Crystal	Space group	Case	Method	Result	measured
orthorhombic Sc2CoGe6	Cmce	-	r²SCAN	modulus of rigidity (G) 62 GPa; elastic modulus 156 GPa	-
tetragonal BaNb7O9	P4/mmm	-	r²SCAN	bulk modulus K 216 GPa	-
monoclinic FeAl (iron monoaluminide)	P2_1/m	-	r²SCAN	average volume per atom 12.7 Å³/atom	FeAl (Pm-3m): volume = 12.32 Å³/atom (diffraction)
monoclinic MgZnGaSbN4	Pc	-	r²SCAN	E_f -0.35 eV/atom	-
tetragonal RbBaCaTeO5F	P4/nmm	-	r²SCAN	magnetic moment 0.00 μB per atom	-
orthorhombic HfFeCo	Imma	H at an interstitial site	r²SCAN	binding energy Eb of one inserted H atom -0.09 eV; V(host + one H atom) − V(host) 2.9 Å³; change in total magnetic moment of the cell on adding one H atom 0.00 Bohr magnetons; net magnetic moment reduction caused by one added H atom 0.00 Bohr magnetons	-
hexagonal BaIr2O6	P6_3/mcm	-	r²SCAN	E_f -1.41 eV/atom	-
triclinic Ta9Zn2 (001) surface	P-1	-	r²SCAN	r2SCAN E_ads(H2O, molecular) -0.42 eV	-
rhombohedral ordered Ga0.5Al0.5Te	R3m	-	HSE06	calculated bandgap 1.64 eV	-
monoclinic LiCa3Zn(PO4)3	Cc	-	r²SCAN	E_f -2.83 eV/atom	-
Ag2GaO3	C2/m	(31-2) surface	r²SCAN	valence band maximum below the vacuum level 5.93 eV	-
CdUO4	P21/c	-	r2SCANh	calculated bandgap 3.08 eV	-